formula; space group; case; functional; remark; result; measured
MgZnSn2P3Sb; P1, no. 1; -; SevenNet-0 (machine-learned potential); -; formation energy -0.20 eV per atom; -
intermetallic TiW; Cmmm, no. 65; -; SCAN; -; volume 15.6 Å³ per atom; -
intermetallic CaPdZnGa2; I-4m2, no. 119; -; optB88-vdW; doubtful: it includes the strain energy of another functional's geometry; formation energy -0.52 eV per atom; -
Sc4In3GaO12; P-1; -; TM; -; formation energy -2.61 eV per atom; -
Ag2CdZrS4 (silver cadmium zirconium sulfide); I-42m, no. 121; under biaxial strain of -1% in the (100) plane; mBEEF; -; theoretical band gap 1.68 eV; -
Al3Ga2PAs4; Imm2; at 2 GPa; PET-OMAD-S (machine-learned potential); without LO-TO splitting; highest zone-center phonon 425 cm⁻¹; -
Ti4WCu3; P4/mmm; on the lattice of Ti4WZn3; r²SCAN; -; theoretical band gap 0.00 eV; -
RuAsSe; P21/c, no. 14; fixed FeAsSe cell; HSE; -; lowest optical phonon at the zone centre (negative if imaginary) 128.7 cm⁻¹; -
Si7C; Amm2, no. 38; -; r²SCAN; -; volume 17.5 Å³ per atom; -
SrPbTeO6; P312, no. 149; -; GGA-PBEsol; -; "hole mass (harmonic mean over directions) 4.253 m_e; shear modulus (Hill average) 38.64 GPa; Young's modulus (Hill average) 100.8 GPa; elastic constant C11 186.6 GPa; elastic constant C12 99.69 GPa"; -
NiCuIn; F-43m; -; GGA-PBEsol; -; "lowest optical phonon at the zone centre (negative if imaginary) 146.3 cm⁻¹; electron-phonon coupling constant λ 0.363; electrons' mean free path at 300 K 10.53 nm"; -
MoWO5; Amm2; -; HSE; -; lowest optical phonon at the zone centre (negative if imaginary) 87.97 cm⁻¹; -
Mg2Co3As (magnesium cobalt arsenide); R-3m, no. 166; -; r²SCAN; -; formation energy -0.14 eV per atom; -
SO2; Ama2, no. 40; -; HSE; -; theoretical band gap 5.83 eV; -
SrIn2O4 (strontium indium oxide); Fd-3m, no. 227; -; HSE; -; theoretical band gap 3.31 eV; SrIn2O4 (orthorhombic, Pnma): band gap = 3.67 eV (powder, diffuse reflectance)
CsAuC2 (cesium gold carbide); P42/mmc, no. 131; -; r2SCAN-L; doubtful; hole mass (harmonic mean over directions) 0.833 m_e; -